Computed values

Within HSE, RbK2Au3Sb2 (space group R-3m) is found to have a theoretical minimum direct band gap of 1.48 eV and a theoretical electronic band gap Eg with SOC included of 1.16 eV.

Within HSE, WMo3Se8 (space group P-6m2) is found to have a theoretical minimum direct band gap of 1.69 eV.

Within HSE, SnPbCa2Te4 (space group R-3m) is found to have a theoretical minimum direct band gap of 1.74 eV.

calcite-type GaBO3 was studied in HSE, where its theoretical minimum direct band gap equals 6.26 eV.

Within HSE, In2GeSe (space group P-4m2) is found to have a theoretical minimum direct band gap of 0.24 eV.

Within HSE, half-Heusler RuVSb is found to have a theoretical minimum direct band gap of 1.74 eV and a theoretical electronic band gap Eg with SOC included of 1.05 eV.

AlFe3Na4O8 (space group P1) was studied in HSE, where its theoretical minimum direct band gap equals 4.75 eV.

Within HSE, Al2MgS4 (space group I-4) is found to have a theoretical minimum direct band gap of 4.47 eV. As measured, Al2MgS4 (Pnma) has an optical gap of 4.33 eV (at 13 K, by optical absorption, on a single crystal).

zinc-blende BeS was studied in HSE, where its theoretical minimum direct band gap equals 6.80 eV.

Within HSE, SrMgF4 (space group C2/c) is found to have a theoretical minimum direct band gap of 8.88 eV.

Within HSE, Si2BP (space group I-42d) is found to have a theoretical minimum direct band gap of 0.95 eV.

Sc2MnSe2S2 (space group Imma) was studied in HSE, where its theoretical minimum direct band gap equals 2.00 eV.

Within HSE, CdCrO4 (space group Cmcm) is found to have a theoretical minimum direct band gap of 3.54 eV.

Within HSE, Mg2ZnAs2 (space group P21/m) is found to have a theoretical minimum direct band gap of 1.37 eV.

Within HSE, TiHfPb2O6 (space group I4mm) is found to have a theoretical minimum direct band gap of 3.87 eV.

Within HSE, FeTl3O6 (space group R-3) is found to have a theoretical minimum direct band gap of 1.40 eV, a crystallographic density Dx of 9.46 g/cm³ and a decomposition energy (negative if stable) of 35 meV/atom.